We ran rev-vdW-DF2 on As2 Se2 Sn1 Te2 (R3m) and found that its formation energy from the elements is -0.2 eV atom⁻¹.
We ran CHGNet 0.3.0 (machine-learned potential) on Mg1 O3 Ta1 (Pm3̄m) (remark: without LO-TO splitting) and found that its top zone-centre optical mode is 504 cm-1.
When Ge1 Mg1 N2 (P3m1) (strained +6.75% in shear between [11̄00] and [0001]) is calculated with PBE (remark: without LO-TO splitting), the top zone-centre optical mode is 794 cm-1.
We ran HSE06 on Al5 B2 N7 (R3m) and found that its calculated band-gap energy is 4.2 eV.
When Ag3 Se2 (P4̄2₁m) is calculated with PET-OMat-S (machine-learned potential), the volume per atom is 24 Å^3/atom.
When Cu2 Se1 (Pn3̄m) is calculated with PBEsol, the volume per atom is 23 Å^3/atom. As measured, Cu2 Se1 (F-43m) has a volume of 16.60 Å³/atom (diffraction).
When Hf1 Nb1 Si4 Ti2 (Pmmm) (P = 2.5 GPa) is calculated with PET-OMAD-S (machine-learned potential), the volume per atom is 15 Å^3/atom.
We ran LDA on Ir1 O4 Sr2 (I4/mmm) and found that its volume per atom is 13 Å^3/atom. Experiment gives Ir1 O4 Sr2 (I41/acd) a volume of 13.89 Å³/atom (diffraction).